First-principles data

Task: estimate the GGA-PBEsol result for MgCd2Zn3O6 (Cm, #8).
Answer: cell volume per atom 13.1 Å3/atom

Task: estimate the PW91 result for the (110) surface plane of ordered MnGa0.5Al0.5 (Pmmm, #47) (film thickness 13.0 Å).
Answer: work function Φ 4.40 eV

Q: What does GGA-PBEsol give for the point defect Si(Sn)^{0} in ordered Sn0.5Si0.5O2 (C222_1, #20) (24 atoms per supercell)?
A: The theoretical largest gap near E_F is 3.289 eV and the theoretical HOMO-LUMO energy gap ΔE_HL is 3.289 eV.

Q: What does HSE06@PBE give for a freestanding sheet of γ-gallium selenide (number of layers: 1)?
A: The theoretical bandgap energy is 2.91 eV.
Experiment gives GaSe (R3m) a band gap of 2.3 eV (film, doped, 3 layers, 77 K, Scanning tunnelling spectroscopy).

Q: What does r²SCAN give for ilmenite potassium metaantimonate?
A: The cell volume per atom is 15.4 Å3/atom.
Experiment gives it a volume of 15.11 Å³/atom (diffraction).

Q: What does GGA-PBE give for the (100) surface plane of Hf2VC3 (C2/m, #12) (film thickness 20.3 Å)?
A: The work function Φ is 3.95 eV.

Q: What does revPBE+D3 give for Al2CO (R3m)?
A: The theoretical bandgap energy is 0.00 eV.

Q: What does DFT-LDA give for AuCuSn2 (P312, #149) (remark: doubtful: it includes the strain energy of another functional's geometry)?
A: The ΔE_f is -0.13 eV atom⁻¹.

Task: estimate the GGA-PBE result for the (110) surface of rutile GeO2 (P42/mnm) (9.5 Å film).
Answer: mean nearest-neighbor separation 1.871 Å, distance between the top and bottom atomic planes of the slab 8.812 Å and shortest nearest-neighbor distance 1.819 Å

Task: estimate the GGA-PBEsol result for the (010) surface of SiO2 (Cc) (4.4 Å film).
Answer: electron affinity (EA) 2.87 eV
In the lab, SiO2 (phase not stated) shows an electron affinity of 0.9 eV.

Q: What does rev-vdW-DF2 give for the (100) surface of SrSi (Cmcm) (9.4 Å film) (remark: doubtful: it includes the strain energy of another functional's geometry)?
A: The surface formation energy is 1.04 J m-2.

Q: What does GGA-PBE give for a neutral Li interstitial in zinc-blende GeC (F-43m) (54-atom cell) (remark: doubtful)?
A: The net spin magnetisation per cell is 0.239 μ_B and the maximum local spin moment is 0.001 μ_B.